Simulation summary

Crystal & Symmetry & System & experiment & Method & Remark & Result \\
\hline
SnCrO5 & Pm & - & - & PBEsol & - & ρ_calc 4.912 g/cm³; mean nearest-neighbour (NN) spacing 1.793 angstrom; a 3.636 angstrom; b 3.489 angstrom; length of lattice vector c 6.690 angstrom; lattice angle β of the conventional cell 93.06 ° \\
ZrTiSi4 & #38 & -0.5% strain applied along the [010] axis & - & PBEsol & - & DOS(E_F) 0.195 states/eV per atom; ΔE vs. the undeformed cell 0.252 meV atom⁻¹; uniaxial stress (tension positive) -1.056 GPa \\
MgSnO2 & #99 & pressure: 4 GPa & - & HSE06@PBE & - & calculated E_g 1.60 eV \\
Pb2ZrTiO6 & #38 & +1% strain applied along the [010] axis & - & PBE & - & distance from lead to the furthest atom in its first coordination sphere 3.041 angstrom; average transverse strain -0.723 % \\
B27 TiSi & - & pressure: 4 GPa & TiSi (Pnma) at ambient pressure: band gap = 0 eV (metallic, no gap) & LDA (VWN) & - & calculated E_g 0.00 eV \\
TiMo2C3 & #187 & - & - & SevenNet-l3i5 (machine-learned potential) & without LO-TO splitting & highest Γ-point phonon frequency 728 cm^-1 \\
BaAg5 & P6/mmm & - & - & PBEsol & - & average DOS within approximately ±0.2 eV of the Fermi level 0.439 states/eV per atom \\
Mo2RuCoSi2 & Pmmm & +2.4% biaxial strain in the (001) plane & - & PBE & - & distance from silicon to the furthest atom in its first coordination sphere 2.948 angstrom; strain component in the direction normal to (001) -2.333 % \\
Ag3Zn3Sn2 & Pmm2 & on the lattice of Ag3Cd3Sn2 & - & PBEsol & - & average DOS within approximately ±0.2 eV of the Fermi level 0.346 states/eV per atom \\
TaWMo2N4 & P3m1 & -0.5% uniaxial strain along [0001] & - & PET-OMat-S (machine-learned potential) & - & atomic volume 10.3 A^3/atom \\
Pd6GeSi2 & #174 & +1% strain applied along the [0001] axis & - & SCAN & - & ΔE vs. the undeformed cell 0.303 meV atom⁻¹; uniaxial stress (tension positive) 0.703 GPa \\
C54 TiGe2 & #70 & - & - & PET-MAD-S 1.6 (machine-learned potential) & - & E_form -0.40 eV per atom \\
NaPSSe & #160 & - & - & PET-OMAD-S+D3(BJ) (machine-learned potential) & - & bulk elastic modulus 57 GPa \\
GeSi3O8 & C2/m & - & - & GW (G0W0@PBE) & - & calculated lowest direct bandgap 6.754 eV \\
SnBeS2 & #8 & - & - & PBE+D3(BJ) & - & bulk elastic modulus 29 GPa \\
rock-salt CdS & - & - & CdS (F-43m): volume = 24.81 Å³/atom (diffraction) & PBE & - & atomic volume 20.9 A^3/atom \\
CaPbF4 & #166 & - & - & r²SCAN+rVV10 & - & electron effective mass 0.58 m_0 \\
GeSe2 & P-3m1 & - & - & rev-vdW-DF2 & doubtful & total-energy difference E − E_Fdd2 75.50 meV atom⁻¹ \\
Al5P2As2Sb & #44 & - & - & GFN1-xTB (tight binding) & - & lowest Γ-point phonon frequency excluding acoustic modes (imaginary reported as negative) -30.45 cm^-1 \\
ZnIn2Se4 & #82 & (001) in-plane biaxial strain of +0.75% & - & PBEsol & - & ΔE vs. the undeformed cell 0.461 meV atom⁻¹; avg. in-plane stress (+ = tension) 0.367 GPa \\
Cr2HfTiN4 & #10 & - & - & PBE & - & min. Hf–1NN distance 2.187 angstrom; distance from hafnium to the furthest atom in its first coordination sphere 2.188 angstrom \\
MgO & #225 & (001) in-plane biaxial strain of +2.4% & unstrained MgO (Fm-3m): volume = 9.35 Å³/atom (300 K, diffraction) & LDA & - & atomic volume 9.5 A^3/atom \\
SiSn & P63mc & - & - & LAK & doubtful: it includes the strain energy of another functional's geometry & E_form 0.21 eV per atom \\
LiCuBr2 & - & two-dimensional structure, uniaxially strained in-plane by +1%, normal to a shortest lattice vector, remaining dimensions unchanged & - & LDA & doubtful: the reference from which the result counts may be unsound & CBM depth below vacuum 3.21 eV \\
TaNbW2Se8 & #25 & (010) in-plane biaxial strain of +0.8% & - & rev-vdW-DF2 & - & distance from tantalum to the furthest atom in its first coordination sphere 2.599 angstrom; strain component in the direction normal to (010) -0.318 % \\
Ge2SeTe & - & two-dimensional structure & - & LDA+SOC & doubtful & electron effective mass 0.54 m_0 \\
SnSi5 & #187 & - & - & r2SCAN & - & ρ_calc 3.219 g/cm³; mean nearest-neighbour (NN) spacing 2.395 angstrom; a 3.956 angstrom; length of lattice vector c 19.73 angstrom; ⟨d_NN⟩ (Sn site, 4-fold coordination) 2.530 angstrom \\
pre-perovskite PbTiO3 & #87 & (001) in-plane biaxial strain of -1.5% & unstrained PbTiO3 (I4/m): volume = 14.65 Å³/atom (293 K, diffraction) & PBE & - & atomic volume 14.9 A^3/atom \\
L10 PtHg & - & - & - & r2SCAN & - & average DOS within approximately ±0.2 eV of the Fermi level 0.259 states/eV per atom; average v_F 10.93 10⁵ m/s; modulus of rigidity (Hill average) 34.70 GPa; Young's modulus (Voigt–Reuss–Hill average) 97.15 GPa; C11 226.8 GPa; C12 115.5 GPa \\
Sc3Al2BN6 & #12 & - & - & PBEsol & - & modulus of rigidity (Hill average) 87.66 GPa; Young's modulus (Voigt–Reuss–Hill average) 224.7 GPa \\
MnBi2Te4 & - & two-dimensional structure, in-plane ε_xx = ε_yy = +2% & - & RPBE & - & largest local spin magnetic moment μ_spin 4.162 μ_B \\
beta-Ge3N4 & P63/m & +2.4% biaxial strain in the (0001) plane & - & HSE06@PBE & - & calculated E_g 2.81 eV \\